With PET-MAD-S 1.6 (machine-learned potential), we obtain for TaNbWSi6 in No. 42 (remark: without LO-TO splitting) a highest-frequency Γ mode without LO–TO splitting of 375 1/cm. Calculations on La3Zn2Al in P4/mmm with SevenNet-l3i5 (machine-learned potential) yield a V/N of 26.9 Å^3/atom. Calculations on Ba2Cu3P in No. 25 (at the lattice parameters of Ba2Pd3P) with HSE06 hybrid DFT yield a theoretical bandgap energy of 0.00 eV. With HISS, we obtain for MgCuInS3 in Cm an electron band mass of 0.23 mₑ. Calculations on ScCu4Ga in No. 65 with HSE06 hybrid DFT yield a density of states N(E) averaged over approximately EF ± 0.2 eV of 0.405 states/eV per atom. With DFT (PBEsol), we obtain for SrHgAsH in No. 156 a theoretical min. direct gap of 0.552 eV. Calculations on Zn6S3Se2Te in No. 156 (ε_biax = +0.75% in the (0001) plane) with DFT (PBEsol) yield an E_strained − E_unstrained of 0.995 meV per atom and an average in-plane normal stress (+ tensile, − compressive) of 0.974 GPa. Calculations on Hf2WPt in No. 225 with MACE-MPA-0 (machine-learned potential) yield a G_VRH of 87.78 GPa, an E_Hill of 230.6 GPa, an elastic stiffness constant C11 of 288.2 GPa, an elastic stiffness constant C12 of 165.3 GPa, an elastic stiffness constant C44 of 111.5 GPa and a Voigt-Reuss-Hill Poisson ratio ν_VRH of 0.314. Calculations on Al2InGa2As5 in Cm (+2.4% biaxial strain in the (010) plane, other dimensions held) with PET-OMAD-S+D3(BJ) (machine-learned potential) yield an E_strained − E_unstrained of 12.78 meV per atom and an average in-plane normal stress (+ tensile, − compressive) of 3.500 GPa. Calculations on vanadium dioxide in No. 58 (at the lattice parameters of MnO2) with DFT (PBEsol) yield a magnetic moment of 0.33 μB per atom. With DFT (PBEsol), we obtain for scheelite-type zirconium germanate (+1.6% (100) biaxial strain, out-of-plane dimension fixed) (remark: without LO-TO splitting) a highest-frequency Γ mode without LO–TO splitting of 738 1/cm. When unstrained ZrGeO4 (I41/a) is measured, the highest zone-centre phonon is 802 cm⁻¹ (powder, Raman spectroscopy). With mTASK, we obtain for RaPbTeO6 in No. 149 an electron band mass of 0.60 mₑ.